Calculated properties

According to HSE06@PBE, HT-clinoenstatite MgSiO3 has a calculated band gap of 6.49 eV. Experiment gives MgSiO3 (enstatite, Pbca) a band gap of 8.8 eV (300 K, normal-incidence specular reflectance).

According to PBEsol, trigonal InAlPAs (space group P3m1) (+4.5% uniaxial strain along [11-20]) has a calculated band gap of 0.37 eV.

According to PBE, a sheet of In2SeS (-1.2% biaxial strain in its plane) (remark: doubtful) has an electron affinity of 4.46 eV.

At the r2SCAN level, cryolite-type Na3YCl6 shows a lattice constant a of 6.767 Å, a lattice constant b of 7.247 Å, a lattice constant c of 12.05 Å, a density of 2.482 g/cm³, a mean distance to the nearest neighbour of 2.672 Å and a β of the conventional cell of 122.9 °. Experimentally, Na3YCl6 (P21/c) has a = 6.856, b = 7.255 Å (293 K, X-ray diffraction, on the paper's own axes).

At the PBE level, tetragonal B2CoNi (space group P4/mmm) (remark: without LO-TO splitting) shows a highest zone-center phonon frequency of 440 cm-1.

According to PBEsol, monoclinic ScInAl2N4 (space group P2/m) (remark: doubtful) has a mean electron effective mass of 0.55 m_e.

According to PET-OMat-S (machine-learned potential), CuAu-ordered InGaP2 (+1.5% uniaxial strain along [110]) has an energy relative to the unstrained cell of 1.173 meV/atom and a uniaxial stress, positive in tension of 1.059 GPa.

At the PBEsol+U level, rhombohedral In6MoO12 (space group R-3) shows a mean electron effective mass of 0.26 m_e.

According to PBEsol, B2 FeCo (space group Pm-3m) has a volume of 11.0 Å³/atom. In experiments on it, the volume is 11.66 Å³/atom (diffraction).

According to PET-OMat-S (machine-learned potential), monoclinic Ir2PtNiSi4 (space group Pm) has a volume of 14.2 Å³/atom.

At the PBE level, tetragonal LiSbZr2O6 (space group P4/mmm) shows a lattice constant a of 4.104 Å, a lattice constant c of 8.310 Å, a density of 4.831 g/cm³ and a mean distance to the nearest neighbour of 2.221 Å.

At the PBEsol level, monoclinic YScIn2N4 (space group Pm) shows a formation energy of -0.89 eV/atom.

At the HSE06@PBE level, orthorhombic Al3P2As (space group Imm2) shows a calculated smallest direct gap of 2.276 eV.

According to HSE06, monoclinic Ge3TiO8 (space group C2/m) (on the lattice of Ge3SiO8) has a calculated band gap of 3.90 eV.

According to LAK, tetragonal BaSrRu2O6 (space group P4/mmm) has a calculated band gap of 0.00 eV.

At the vdW-DF2 level, zinc-blende GaSb (space group F-43m) (+4.5% biaxial strain in the (001) plane, other dimensions held) shows an energy relative to the unstrained cell of 26.55 meV/atom and a mean in-plane stress, positive in tension of 2.572 GPa.

At the PBEsol level, monoclinic BaGa2As2 (space group P2_1/c) shows a calculated band gap of 1.14 eV.

At the PBE level, tetragonal ScIn2AlN4 (space group P4mm) shows a calculated smallest direct gap of 0.758 eV.

According to LDA, Si (space group Ia-3) (+3% biaxial strain in the (001) plane, other dimensions held) has a lowest optical phonon at the zone centre (negative if imaginary) of 163.2 cm⁻¹.

At the PBE+D3 level, orthorhombic As2O5 (space group Fdd2) shows a calculated band gap of 1.81 eV.

According to PET-OMat-S (machine-learned potential), orthorhombic RhNi5Cu2Al8 (space group Cmmm) has a lowest optical phonon at the zone centre (negative if imaginary) of 57.61 cm⁻¹.

According to r2SCAN, monoclinic InGe2TaTe8 (space group Cm) (remark: doubtful: it includes the strain energy of another functional's geometry) has a formation energy of -0.14 eV/atom.

According to PBEsol, a sheet of TiPtSTe3 (+1.5% biaxial strain in its plane) has a calculated band gap of 0.00 eV.

According to LDA, rhombohedral Ta8C5 (space group R-3m) has a calculated band gap of 0.00 eV.

At the PBEsol level, a sheet of ZrSeTe shows a mean distance to the nearest neighbour of 2.737 Å, a height between the outermost atoms of 3.375 Å, a lattice constant a of 3.812 Å and a mean distance from the Zr site to its 6 nearest neighbours of 2.778 Å.

At the WC level, rhombohedral RuNiSi4 (space group R-3m) shows a density of states within about 0.2 eV of the Fermi level of 0.351 states/eV per atom.

According to PBE0@PBE, monoclinic In4Ga3AlN8 (space group Pm) (+4.5% shear strain between [001] and [010]) has a calculated band gap of 2.01 eV.

At the MACE-MPA-0 (machine-learned potential) level, tetragonal TaP4 (space group P4/mmm) shows a bulk modulus of 123 GPa.

At the RPBE level, monoclinic Sc5InN6 (space group P2/m) shows a hole mass (harmonic mean over directions) of 0.443 m_e.

According to PET-OMat-S (machine-learned potential), half-Heusler YPdBi (remark: without LO-TO splitting) has a highest zone-center phonon frequency of 151 cm-1.

According to PBEsol, rhombohedral TiNbCN (space group R3m) has a formation energy of -1.22 eV/atom.

According to PBE, Be2Pb2As3P (space group R3m) has a density of states at the Fermi level of 0.118 states/eV per atom.